r²SCAN predicts that tetragonal CaLaZn (I4mm) has a volume of 30.8 Å³ per atom.
r²SCAN predicts that tetragonal Mg$_4$Pd$_5$Au (P4/mmm) has a volume of 15.8 Å³ per atom.
r²SCAN gives hexagonal Fr$_2$S$_2$O$_6$ (P6$_3$mc) a volume of 21.4 Å³ per atom.
r²SCAN predicts that monoclinic Ag$_2$ZrS$_3$ (Cc) has a volume of 20.1 Å³ per atom.
r2SCAN+U gives monoclinic Tl$_3$CaCu$_2$F$_9$ (C2) a volume of 15.2 Å³ per atom.
r²SCAN gives orthorhombic Sr$_2$La$_6$Cu$_3$TiO$_{16}$ (Cmmm) a volume of 13.6 Å³ per atom.
r²SCAN gives Pd4CuSn (C2/m) a volume of 15.2 Å³ per atom.
r²SCAN predicts that monoclinic Y$_2$Mo$_3$Si$_4$ (P2$_1$/c) has a volume of 16.8 Å³ per atom.
r2SCAN+rVV10 gives K2SrSnTe4 (I-42m) a volume of 35.8 Å³ per atom.
r²SCAN gives Mg5PdAg6 (Immm) a volume of 17.5 Å³ per atom.
r²SCAN gives tetragonal SrPd$_2$Al$_9$ (I4$_1$/amd) a volume of 17.4 Å³ per atom.
r²SCAN gives ZrIr3 (P63/mmc) a volume of 15.6 Å³ per atom. In the lab, ZrIr3 (Pm-3m) shows a volume of 15.33 Å³/atom (diffraction).
r²SCAN gives orthorhombic MnCu$_4$Al (Cmmm) a volume of 12.4 Å³ per atom.
r²SCAN gives YTaO4 (P21/c) a volume of 12.4 Å³ per atom. Measurements on YTaO4 (P2/c) find a volume of 12.22 Å³/atom (diffraction).
r²SCAN gives orthorhombic K$_5$TaO$_4$Cl$_2$ (Amm2) a volume of 23.1 Å³ per atom.
r²SCAN gives MgPd2In (P4/mmm) a volume of 16.6 Å³ per atom.
r2SCAN+rVV10 gives orthorhombic Ra$_2$MgAs$_2$ (Ibam) a volume of 33.8 Å³ per atom.
r²SCAN predicts that tetragonal Rh$_4$Pd$_2$In$_2$C (P4/mmm) has a volume of 14.6 Å³ per atom.
r²SCAN gives CaPtInSn (Amm2) a volume of 22.6 Å³ per atom.
r2SCAN+U gives ZnMnAs2O7 (P21/c) a volume of 12.2 Å³ per atom.
r²SCAN predicts that Yb2MnH6 (Fm-3m, #225) has a volume of 9.1 Å³ per atom.
r²SCAN gives rhombohedral AgIn$_2$S$_3$Cl (R$\bar{3}$m) a volume of 23.3 Å³ per atom.
r²SCAN predicts that tetragonal RuPdAl$_2$ (P4/mmm) has a volume of 13.7 Å³ per atom.
r²SCAN gives hexagonal Mg$_3$RhCu$_2$In$_3$ (P$\bar{6}$2m) a volume of 17.9 Å³ per atom.